Computed values

According to GFN1-xTB (tight binding), MoW6 (C2/m, #12) (remark: without LO-TO splitting) has an ω_max(Γ) of 215 cm⁻¹.
At the SevenNet-l3i5 (machine-learned potential) level, AgAlTe2 (Amm2, #38) shows a ΔH_f of -0.30 eV/atom.
At the hybrid DFT (HSE06) level, BaMg2GaO4F (I4/mcm) shows a D_calc of 5.295 g/cm³, an avg. NN distance r_NN of 2.054 angstrom, a length of lattice vector a of 6.301 angstrom, a c-axis length of 10.70 angstrom and a mean Mg-site bond distance (CN = 8) of 2.331 angstrom.
At the rVV10 level, VMo3S7Se (P3m1, #156) (in the unit cell of TaMo3S7Se) shows a total magnetic moment per atom of 0.07 μB/atom.
According to LDA (VWN), VPt3 (Pm-3m) (+2% biaxial strain in the (001) plane) has an average DOS within approximately ±0.2 eV of the Fermi level of 1.114 states/eV per atom, a spin polarisation of the electronic states near the Fermi level of 74.29 % and a largest on-site spin moment of 1.325 μB. Measurements on unstrained VPt3 (phase not stated) find an ordered moment of 1 μB (for V, 1.7 K, atomically ordered).
At the hybrid DFT (HSE06) level, Cu2Au6In (Immm, #71) shows an average DOS within approximately ±0.2 eV of the Fermi level of 0.252 states/eV per atom.
At the DFT (r2SCAN) level, Ag3PSe4 (Pmn21, #31) shows a calculated smallest valence-to-conduction band gap at the same k-point of 0.964 eV.
According to DFT-PBEsol, Y4AlP5 (I4/m, #87) has a calculated energy band gap of 0.00 eV.
According to DFT (LDA), LiTaO2 (P63/mmc) has a shear modulus (VRH average) of 122.0 GPa, an aggregate Young's modulus Y (VRH) of 299.6 GPa, an elastic tensor component C11 of 503.6 GPa, an elastic tensor component C12 of 127.0 GPa and an elastic tensor component C13 of 54.51 GPa.
According to DFT (r2SCAN), IrCo8 (I4/mmm, #139) (remark: doubtful: it includes the strain energy of another functional's geometry) has a ΔH_f of 0.00 eV/atom.
At the r2SCAN+D3(BJ) level, C2H6O6 (P21/c, #14) (under 1.5 GPa) shows a volume per atom of 7.6 Å^3/atom. In experiments on C2H6O6 (P21/c) at ambient pressure, the volume is 8.75 Å³/atom (100 K, diffraction).
According to hybrid DFT (HSE06), MgZnGa4O8 (Amm2, #38) (in the unit cell of MgZnAl4O8) has a calculated smallest valence-to-conduction band gap at the same k-point of 5.252 eV and a median energy of optical transitions of 13.25 eV. In the lab, unstrained Zn0.5Mg0.5Ga2O4 (alloy, spinel, Fd-3m) shows a band gap of 4.75 eV (single crystal).
At the hybrid DFT (HSE06) level, Cs2ZnSi (Cmcm) (-3% biaxial strain in the (001) plane, other dimensions held) shows a calculated energy band gap of 0.99 eV.
According to GW (G0W0@PBEsol), Na2NiO3 (C2/m, #12) (in the unit cell of Na2PdO3) has a calculated energy band gap of 1.43 eV.
At the HSE06+D3(BJ) level, VS2 (Fmm2, #42) shows a largest on-site spin moment of 1.128 μB.
At the DFT (r2SCAN) level, Ir3AgCu4 (Cm) (+1% biaxial strain in the (001) plane) shows an average DOS within approximately ±0.2 eV of the Fermi level of 1.013 states/eV per atom, a strain-induced change in total energy of 2.268 meV per atom and an average in-plane normal stress (+ tensile, − compressive) of 2.618 GPa.
At the v2-sregTM level, Co2PtSiGe (Amm2, #38) shows an average DOS within approximately ±0.4 eV of the Fermi level of 0.581 states/eV per atom and a largest on-site spin moment of 1.213 μB.
At the rev-vdW-DF2 level, SnC2O4 (C2/c) (-0.5% biaxial strain in the (001) plane) shows a m_e* of 4.09 m0.
At the DFT (r2SCAN) level, ZrTaMo4 (Cmmm, #65) (+1.2% shear, axes [010] and [001]) shows a calculated energy band gap of 0.00 eV.
At the PET-OMAD-S (machine-learned potential) level, K4HgP2 (R-3m, #166) shows a volume per atom of 34.7 Å^3/atom. When it is measured, the volume is 35.78 Å³/atom (diffraction).
According to DFT (r2SCAN), Hf3Nb3Ge2Si (P-62m, #189) (in the unit cell of Ti3Nb3Ge2Si) has an avg. NN distance r_NN of 2.605 angstrom and a mean Hf-site bond distance (CN = 12) of 2.855 angstrom.
According to MACE-MPA-0 (machine-learned potential), TiMoPdSi3 (Amm2, #38) has a bulk modulus K of 141 GPa.
At the DFT (r2SCAN) level, Cs2Rb2HgSb2 (R-3m, #166) shows a bulk modulus K of 11 GPa.
According to PET-OMAD-S (machine-learned potential), HfZrTa2NbC5 (Imm2, #44) has a volume per atom of 11.5 Å^3/atom.
At the DFT (r2SCAN) level, InGa2AlP2N2 (P2, #3) (-2% uniaxial deformation along [010]) shows an average DOS within approximately ±0.2 eV of the Fermi level of 0.040 states/eV per atom, a strain-induced change in total energy of 2.024 meV per atom and a uniaxial stress σ (positive in tension) of -1.910 GPa.
According to HLE16, Sc2GeSe4 (C2/m, #12) has a direction-averaged hole mass m_h (harmonic mean) of 0.752 m0.
According to DFT (r2SCAN), CH5NS2 (Pc, #7) (under 4 GPa) has a calculated smallest valence-to-conduction band gap at the same k-point of 1.461 eV.
At the PET-OMat-S (machine-learned potential) level, Cu5CoAl4 (P4/mmm, #123) (remark: without LO-TO splitting) shows an ω_max(Γ) of 325 cm⁻¹.
At the DFT (r2SCAN) level, Y4CoCuS2 (Amm2, #38) (under biaxial strain of -3% in the (001) plane) shows a length of lattice vector a of 3.836 angstrom, a lattice parameter b of 3.733 angstrom, a c-axis length of 22.63 angstrom, a D_calc of 5.556 g/cm³, an avg. NN distance r_NN of 2.650 angstrom and a minimum first-shell distance around Cu of 2.454 angstrom.
According to PET-OMat-S (machine-learned potential), CuFeS2 (P-4m2, #115) has a volume per atom of 17.7 Å^3/atom. As measured, it has a volume of 18.03 Å³/atom (diffraction).
According to mBEEF, YScIn6 (P4/mmm, #123) (remark: doubtful: it includes the strain energy of another functional's geometry) has a ΔH_f of -0.49 eV/atom.
According to DFT-PBEsol, Pt5Cu2Al7 (Cmmm, #65) (under biaxial strain of -2.4% in the (001) plane) (remark: doubtful) has a strain-induced change in total energy of 9.264 meV per atom.